Computed values

Task: estimate the PBEsol result for GaAl3As4 in Amm2 (-3% uniaxial strain along [100]).
Answer: min. optical phonon freq. at Γ (imag. as negative) 59.62 1/cm

Q: What does SevenNet-0+D3(BJ) (machine-learned potential) give for zinc indium selenide in C2?
A: The mean atomic volume is 26.8 Å³/atom.
In experiments on ZnIn2Se4 (I-4), the volume is 26.60 Å³/atom (diffraction).